Task: estimate the DFT-LDA result for ordered SrBr1.75Cl0.25 (space group Pm).
Answer: volume 31 Å³/atom

Task: estimate the PET-OMat-S (machine-learned potential) result for ordered Ga0.75Al0.25P0.25As0.75 (space group Pmm2) (+0.75% strain applied along the [010] axis).
Answer: volume 23 Å³/atom

Task: estimate the r²SCAN+SOC result for calcium-intercalated graphite (CaC6).
Answer: volume 10 Å³/atom

Experiment gives PdSn2 (I41/acd) a volume of 21.37 Å³/atom (diffraction).
Q: What does DFT (PBEsol) give for PdSn2 (space group Fm-3m)?
A: The volume is 22 Å³/atom.

Q: What does hybrid DFT (HSE06) give for LaMn2AlGaC (space group P4mm)?
A: The volume is 17 Å³/atom.

Task: estimate the DFT (r2SCAN) result for Ni4SnSiO8 (space group F-43m).
Answer: volume 10 Å³/atom

Q: What does LDA+U give for MgNbVO2F8 (space group Cm) (+2.4% uniaxial strain along [100])?
A: The volume is 14 Å³/atom.

Q: What does DFT (r2SCAN) give for ordered Sr0.5Ca0.5Mn2Ge2 (space group Cmmm)?
A: The volume is 20 Å³/atom.

Q: What does DFT (PBEsol) give for WRu3Co2 (space group P-6m2)?
A: The volume is 13 Å³/atom.

Experiment gives Ge2N2O (Cmc21) a volume of 13.68 Å³/atom (diffraction).
Q: What does DFT (PBEsol) give for Ge2N2O (space group I4/mmm)?
A: The volume is 13 Å³/atom.

Task: estimate the mBEEF result for Sc3Rh2 (space group P-3m1).
Answer: volume 20 Å³/atom

Task: estimate the rigid-ion Morse (force field) result for MgZn3O4 (space group R-3m).
Answer: volume 9 Å³/atom

Task: estimate the PET-OMAD-S (machine-learned potential) result for Li3BrICl (space group Cc) (biaxial ε∥ = +1.5%, (100) plane).
Answer: volume 25 Å³/atom

When unstrained AlAs (F-43m) is measured, the volume is 22.67 Å³/atom (diffraction).
Q: What does DFT (PBEsol) give for AlAs (aluminum arsenide) (biaxial ε∥ = -0.75%, (110) plane)?
A: The volume is 23 Å³/atom.

Task: estimate the r²SCAN+rVV10 result for Hf3Fe2Ni (space group P4/mmm).
Answer: volume 15 Å³/atom

Task: estimate the DFT (r2SCAN) result for Si5C3 (space group R3m) (+2% strain applied along the [0001] axis).
Answer: volume 13 Å³/atom